First-principles data

Formula	Symmetry	Case	Method	Remark	Result	measured
monoclinic Sr2Zn2As3	C2/m	cadmium-on-zinc substitution (Cd_{Zn}) (site 1 of 2), 1 in 12	N12	doubtful: it includes the strain energy of another functional's geometry	substitutional energy 0.22 eV	-
rhombohedral Cd5ZnTe6	R3	-	mBJ	-	calculated largest eigenvalue gap in the neighborhood of the Fermi level 1.829 eV; calculated E_gap (HOMO-LUMO) 1.829 eV	-
(001) monoclinic LuNbO4 surface	C2/m	6.7 Å film	HISS+SOC	-	IP 8.96 eV	-
(010) monoclinic Zr2CoSi2 surface	C2/m	5.8 Å film	DFT (r2SCAN)	-	calculated VBM–CBM gap 0.00 eV	-
tetragonal TiNbMoAl	P4mm	-	DFT (r2SCAN)	-	calculated VBM–CBM gap 0.00 eV	-
TiAuAl	-	slab cut parallel to the (11-20) plane, about 11 Å thick	DFT (PBEsol)	-	calculated VBM–CBM gap 0.00 eV	-
M-YTaO4	C2/c	carbon-on-oxygen substitution (C_{O}) (3-fold site), 3.12% C	HSEsol	-	calculated largest eigenvalue gap in the neighborhood of the Fermi level 2.453 eV; calculated E_gap (HOMO-LUMO) 2.453 eV; net μ_spin per cell 2 μB; maximum site-projected spin moment 1.030 μB	undoped YTaO4 (C2/c): optical gap = 5.0 eV (single crystal, absorption edge from Tauc plots of polarized transmittance)
Ti3Se2S3Te	P1	-	BEEF-vdW	-	N(E) within ~0.4 eV of EF 0.391 states/eV per atom; energy of mixing ΔE_mix (reference states: Ti3S5Te and Ti3Se5Te, both in space group P31m) -2.023 meV per atom	-
(001) anticotunnite Mg2Si surface	-	16.0 Å film	DFT (r2SCAN)	doubtful	vacuum work function 3.63 eV	-
(110) tetragonal LaYAgCu surface	P4mm	5.0 Å film	hybrid DFT (HSE06)	doubtful: it includes the strain energy of another functional's geometry	surface energy γ 0.91 J/m2	-
tetragonal YbBi2O4Br	P4/mmm	neutral bromine self-interstitial (Br_{i}), 32-atom cell, from the pure elements	DFT (r2SCAN)	doubtful: the result may have an error that comes from the set-up or the analysis	E_f 2.70 eV	-
(0001) rhombohedral Mn2Fe2Co surface	R-3m	9.9 Å film	vdW-DF3-opt1	-	vacuum work function 5.45 eV	-
hexagonal Ca6AuSb2	P-62m	-	PET-OMat-S (machine-learned potential)	-	Voigt–Reuss–Hill shear modulus 21.38 GPa; Young's modulus E in the Hill approximation 53.48 GPa; elastic stiffness coefficient c11 63.53 GPa; elastic stiffness coefficient c12 23.63 GPa; elastic stiffness coefficient c13 22.16 GPa; elastic stiffness coefficient c33 59.44 GPa	-
CoPt	I41/amd	(001) surface, 9.4 Å film	DFT (PBEsol)	-	magnetic moment per atom 1.18 μB per atom	-
Y6Ga2Al	P-62m	(10-10) surface, 13.5 Å film	DFT-LDA	-	N(E) within ~0.2 eV of EF 1.405 states/eV per atom	-
NbRu5Al4	P4/mmm	(110) surface, 8.6 Å film	SevenNet-l3i5 (machine-learned potential)	-	surface energy γ 2.14 J/m2	-
La2Au3AgAl4	C222	In substituting for Al (site 2 of 3), 1 in 12	DFT (r2SCAN)	-	lattice constant a 6.319 Å; b lattice parameter 6.331 Å; unit-cell edge length c 10.57 Å; ⟨dNN⟩ (dopant site, 4-fold coordination) 2.744 Å; per-atom volume change ΔV/V0 1.300 %	-
Sr3Cr2O8	C2	-	r2SCAN+rVV10	-	maximum site-projected spin moment 0.817 μB	-
orthorhombic MgLa2Ir3Ge4	C222	antimony-on-germanium substitution (Sb_{Ge}) (site 1 of 3), 1 in 12	DFT (r2SCAN)	-	lattice constant a 6.157 Å; b lattice parameter 6.172 Å; unit-cell edge length c 10.38 Å; ⟨dNN⟩ (dopant site, 4-fold coordination) 2.586 Å; per-atom volume change ΔV/V0 1.387 %	-
Mg3La3Au2In	P-62m	(10-10) surface, 19.6 Å film	r2SCAN+SOC	doubtful: it includes the strain energy of another functional's geometry	surface energy γ 1.04 J/m2	-
tetragonal USiS	P4/nmm	neutral hydrogen in an interstitial position (H_{i}), 24-atom cell, from the pure elements	PET-OMat-S (machine-learned potential)	-	E_f 0.24 eV	-
orthorhombic Pd2Ni	Immm	-	hybrid DFT (HSE06)	-	calculated VBM–CBM gap 0.00 eV	-
scheelite-type BaWO4	I4_1/a	ruthenium-on-tungsten substitution (Ru_{W}), 1 in 4	DFT (PBEsol)	-	substitutional energy 6.33 eV	-
(100) monoclinic Hg2As3Br surface	C2/c	8.0 Å film	HISS	-	conduction band minimum below the vacuum level 3.49 eV	-
(010) monoclinic CaYCuTe3 surface	P2_1/m	4.2 Å film	BLYP	doubtful: it includes the strain energy of another functional's geometry	surface energy γ 0.28 J/m2	-
Ba3Sc2ZrO9	P-3m1	Ti substituting for Sc, 1 in 4	DFT (PBEsol)	-	N(E) within ~0.4 eV of EF 0.658 states/eV per atom; spin polarization P close to the Fermi level -27.82 %; net μ_spin per cell 2.494 μB; maximum site-projected spin moment 0.285 μB	-
Sr2NiO3Cl	-	slab cut parallel to the (100) plane, about 8 Å thick, with Mn for the outermost Ni	DFT-LDA	-	maximum site-projected spin moment 3.022 μB	-
orthorhombic WSSe	Pmma	-	rVV10	-	volume 20.0 Å³ per atom	-
Sc2NbVO8	Amm2	-	hybrid DFT (HSE06)	-	E_form -3.11 eV/atom	-
orthorhombic Sr4Fe4O11	Cmmm	-	SCAN+rVV10	not the ground state	N(E) within ~0.4 eV of EF 0.191 states/eV per atom; spin polarization P close to the Fermi level -40.84 %; maximum site-projected spin moment 3.839 μB	ordered moment = 3.55 μB (for Fe, the largest, as the other Fe site stays paramagnetic)
orthorhombic Zr3GeN	Cmcm	-	AM05	-	N(E) within ~0.4 eV of EF 0.477 states/eV per atom	-
monoclinic SnPb5O8	P2/m	-	SevenNet-0 (machine-learned potential)	-	Voigt–Reuss–Hill shear modulus 17.83 GPa; Young's modulus E in the Hill approximation 45.44 GPa; highest zone-center phonon frequency of the computed cell 534.5 cm^-1; energy of mixing ΔE_mix (reference states: Pb3O4 and Sn3O4, both in space group Pbam) -98.53 meV per atom; Poisson's ratio (Hill) 0.274; polycrystalline longitudinal sound velocity 2.574 km/s	-